compound, symmetry, case, expt., theory, remark, result
Ga4GeAs2Se, I-42m, -, -, DFT-HSE06, -, volume 23.5 Å3/atom
GaAl2PAs2, P3m1, "+2.4% biaxial strain in the (0001) plane, other dimensions held", -, ωB97X, -, calculated lowest direct band-gap energy E_dir 6.246 eV; E_strained − E_unstrained 15.02 meV atom⁻¹; mean in-plane normal stress in the tension-positive convention 4.761 GPa
KN3 (potassium nitride), R-3m, -, KN3 (I4/mcm): volume 16.62 Å³/atom (diffraction), BLYP+D3(BJ), -, volume 19.9 Å3/atom
In2Al2SbAs3, P-4m2, "+1.5% uniaxial strain along [001], other dimensions held", -, DFT-PBEsol, without LO-TO splitting, highest-frequency Γ mode without LO–TO splitting 343 cm^-1
CGe2Si2, Imm2, -, -, GFN1-xTB (tight binding), -, lowest Γ-point phonon frequency excluding acoustic modes (imaginary reported as negative) 65.12 cm^-1
V-Nb-Mo compound V6NbMo, Amm2, -, -, DFT (LDA), -, calculated band gap 0.00 eV
Ge2BiSbTe5, Cm, -, -, DFT-PBEsol, -, ΔE_f -0.08 eV/atom
WO3 (tungsten oxide), Pm-3m, -, WO3 (P21/c): volume 13.24 Å³/atom (diffraction), DFT-HSE06, -, volume 13.5 Å3/atom